{"compound": "zinc-blende TaC", "method": "LDA", "volume [Å³/atom]": 13.4, "experiment": "TaC (Fm-3m): volume = 11.04 Å³/atom (diffraction)"}
{"compound": "In4S5Se", "space_group": "C2", "system": "+0.5% uniaxial strain along [100]", "method": "PET-OMAD-S (machine-learned potential)", "volume [Å³/atom]": 22.6}
{"compound": "monoclinic Cu2SnS3", "system": "-2.4% biaxial strain parallel to (001)", "method": "GGA-PBE", "volume [Å³/atom]": 20.0, "experiment": "unstrained Cu2SnS3 (Cc): volume = 20.11 Å³/atom (diffraction)"}
{"compound": "Pb2TeS", "space_group": "R-3m, rhombohedral", "method": "MACE-MPA-0 (machine-learned potential)", "volume [Å³/atom]": 31.3}
{"compound": "SnSiO4", "space_group": "C2, monoclinic", "system": "-2% uniaxial strain parallel to [100]", "method": "PET-OMat-S (machine-learned potential)", "volume [Å³/atom]": 18.4}
{"compound": "HfZr2O6", "space_group": "P-3m1, trigonal", "method": "SevenNet-l3i5 (machine-learned potential)", "volume [Å³/atom]": 11.2}
{"compound": "GeHf5N8", "space_group": "I-4, tetragonal", "method": "PET-OMat-S (machine-learned potential)", "volume [Å³/atom]": 14.7}
{"compound": "In4GaP2As3", "space_group": "R3m, rhombohedral", "system": "+0.5% biaxial strain parallel to (11-20)", "method": "MACE-MPA-0 (machine-learned potential)", "volume [Å³/atom]": 27.6}
{"compound": "CsTlPb2F6", "space_group": "R3, rhombohedral", "method": "SevenNet-0 (machine-learned potential)", "volume [Å³/atom]": 22.5}
{"compound": "α-PbO2-type GeO2", "method": "rigid-ion Morse (force field)", "volume [Å³/atom]": 9.3, "experiment": "GeO2 (P42/mnm): volume = 9.26 Å³/atom (diffraction)"}
{"compound": "Bi3SbSeTe5", "space_group": "Pm, monoclinic", "system": "-2.4% uniaxial strain parallel to [100]", "method": "PBE+D3(BJ)", "volume [Å³/atom]": 32.0}
{"compound": "Pd2Ge", "space_group": "P63/mmc", "method": "GGA-PBE", "volume [Å³/atom]": 15.3}
{"compound": "ZrMoN2", "space_group": "P-6m2, hexagonal", "system": "+1% uniaxial strain parallel to [1-100]", "method": "GGA-PBE", "volume [Å³/atom]": 11.1}
{"compound": "TaBGe2", "space_group": "R3m, rhombohedral", "method": "GGA-PBEsol", "volume [Å³/atom]": 15.0}
{"compound": "Ag2Se", "space_group": "Cmcm", "system": "started as Cmcm", "method": "r²SCAN", "volume [Å³/atom]": 22.9, "experiment": "Ag2Se (P212121): volume = 19.86 Å³/atom (290 K, diffraction)"}
{"compound": "KBr", "space_group": "Pm-3m, cubic", "method": "optB88-vdW", "volume [Å³/atom]": 30.9, "experiment": "KBr (Fm-3m): volume = 35.69 Å³/atom (diffraction)"}